formula & space group & system & method & remark & result & experiment \\
\hline
GaAlO3 & R3m & - & DFT-PBEsol & - & static dielectric constant 13.2 & - \\
C4H7BrINTe2 & Cc & at 9 GPa & r2SCAN+D4 & - & hole mass (harmonic mean over directions) 1.375 m_e & - \\
BaNbAs2 & P6_3/mmc & - & SevenNet-l3i5 (machine-learned potential) & without LO-TO splitting & highest zone-center phonon 199 cm⁻¹ & - \\
Hf4MoSi3 & I4/mcm & -0.8% biaxial strain in the (110) plane & DFT-PBEsol & - & calculated band gap 0.00 eV & - \\
Cs3MnCl5 & I4/mcm & - & DFT-r2SCAN & - & lattice constant a 9.242 Å; lattice constant c 14.87 Å; density 3.299 g/cm³; mean distance to the nearest neighbour 2.863 Å & a = 9.175, c = 14.883 Å (single crystal, 298 K, single-crystal X-ray diffraction), density 3.3 g/cm³ (Cs3CoCl5 type, X-ray density) \\
LaPd2Al2 & P4/nmm & - & DFT-PBEsol & - & volume 19.2 Å³ per atom & - \\
BiGaCl6 & R-3 & - & DFT-HSE06 & - & density 3.993 g/cm³; mean distance to the nearest neighbour 2.424 Å; lattice constant a 6.380 Å; lattice constant c 17.39 Å; mean distance from the Ga site to its 6 nearest neighbours 2.379 Å & - \\
Pt2CoNi9 & P4/mmm & - & DFT-r2SCAN & - & density 11.77 g/cm³; mean distance to the nearest neighbour 2.496 Å; lattice constant a 3.602 Å; lattice constant c 10.63 Å; mean distance from the Pt site to its 12 nearest neighbours 2.561 Å & - \\
chalcopyrite MgSiAs2 & - & -4.5% biaxial strain in the (100) plane & DFT (LDA) & - & energy relative to the unstrained cell 28.47 meV/atom; mean in-plane stress, positive in tension -4.572 GPa & - \\
Mo3Ru3AgAl & Pmm2 & - & SOGGA & - & volume 14.5 Å³ per atom & - \\
C8H18N2O4 & C2/m & at 3 GPa & DFT (LDA) & - & calculated smallest direct gap 4.564 eV & - \\
SbSeO & I4/mmm & - & DFT-r2SCAN & - & formation energy -0.66 eV per atom & - \\
YAgAl & P-6m2 & - & DFT (LDA) & doubtful: it includes the strain energy of another functional's geometry & energy relative to the Imm2 structure 22.19 meV/atom & - \\
LiS & P6_3/mmc & - & MS1 & - & volume 16.3 Å³ per atom & - \\
BaPtHgGa2 & I-4m2 & - & PET-OMat-S (machine-learned potential) & without LO-TO splitting & highest zone-center phonon 169 cm⁻¹ & - \\
AgIr2Cu21 & P2/m & - & HSE12 & - & calculated band gap 0.00 eV & - \\
Sr4PdAu3 & Pmm2 & +1.5% uniaxial strain along [001] & TM & - & calculated band gap 0.00 eV & - \\
Mn3Al2B2 & Cmmm & no spin & DFT (LDA) & doubtful: it includes the strain energy of another functional's geometry & energy relative to the ferromagnetic start 17.46 meV per Mn atom & - \\
Cd7ZnSeTe7 & R3m & - & SG4 & doubtful: it includes the strain energy of another functional's geometry & formation energy -0.35 eV per atom & - \\
KBiHf2O6 & Amm2 & - & r2SCAN+rVV10 & doubtful & electron effective mass 1.14 electron masses & - \\
CdSr2O3 & C2/m & - & DFT-r2SCAN & - & formation energy -2.38 eV per atom & - \\
AlNi & C2/m & +3% biaxial strain in the (001) plane & DFT-HSE06 & - & density of states within about 0.2 eV of the Fermi level 0.305 states/eV per atom & - \\
TiCr5Ga2 & P-4m2 & +1.5% uniaxial strain along [100] & DFT-r2SCAN & - & calculated band gap 0.00 eV & - \\
Eu3HgSTe3 & R3m & +1% biaxial strain in the (11-20) plane & DFT-r2SCAN & - & calculated band gap 0.00 eV & - \\